In experiments on unstrained TmBi2O4Br (P4/mmm), the volume is 16.95 Å³/atom (diffraction). At the r2SCAN meta-GGA level, TmBi2O4Br (P4/mmm) (+1.5% biaxial strain in the (001) plane) shows a cell volume per atom of 17.5 A^3/atom.
According to HISS, tetragonal Ti2Bi (I4/mmm) has a cell volume per atom of 19.6 A^3/atom.
At the r2SCAN meta-GGA level, rhombohedral TaMoSi3C5 (R3m) shows a cell volume per atom of 11.6 A^3/atom.
At the r2SCAN meta-GGA level, Cs3ClBr2 (P-3m1) shows a cell volume per atom of 46.9 A^3/atom.
According to MACE-MPA-0 (machine-learned potential), SrBa (Pm-3m) has a cell volume per atom of 58.4 A^3/atom.
At the HSE12 level, SrN2 (I4/mmm) shows a cell volume per atom of 15.1 A^3/atom.
At the r2SCAN meta-GGA level, MgScGaS4 (Imma) shows a cell volume per atom of 20.1 A^3/atom.
According to SevenNet-0 (machine-learned potential), tetragonal Ir2RhCu (I-4m2) has a cell volume per atom of 13.8 A^3/atom.
At the DFT (PBEsol) level, orthorhombic Y3TiN4 (Cmmm) shows a cell volume per atom of 12.9 A^3/atom.
At the r²SCAN+rVV10 level, tetragonal V4CoAg (P4/mmm) shows a cell volume per atom of 13.2 A^3/atom.
At the r2SCAN meta-GGA level, Ca2Ga2In (Immm) shows a cell volume per atom of 24.9 A^3/atom.
At the PET-OMAD-S (machine-learned potential) level, InZn (Fd-3m) shows a cell volume per atom of 20.6 A^3/atom.